DFT results

According to r2SCAN meta-GGA, Ra2ScAsO6 [Fm-3m] has a V/N of 13.4 Å³ per atom.

According to r2SCAN meta-GGA, Be(OH)F [Pmn21] has a V/N of 8.2 Å³ per atom.

According to r2SCAN meta-GGA, Pd4CuInGe [P4/mmm] has a V/N of 15.7 Å³ per atom.

At the r2SCAN meta-GGA level, Hf2SnN MAX phase [P63/mmc] shows a V/N of 16.6 Å³ per atom.

According to r²SCAN+rVV10, trigonal Nb6PbS8 [P-3] has a V/N of 18.1 Å³ per atom.

According to r2SCAN meta-GGA, tetragonal In4Ti3 [P4/mbm] has a V/N of 21.2 Å³ per atom.

According to r2SCAN meta-GGA, Cu2TiAl [Fm-3m] has a V/N of 13.4 Å³ per atom. Experiment gives it a volume of 13.66 Å³/atom (diffraction).

At the r2SCAN meta-GGA level, BiPO4 [I41/a] shows a V/N of 11.8 Å³ per atom. Measurements on BiPO4 (P21/m) find a volume of 13.44 Å³/atom (diffraction).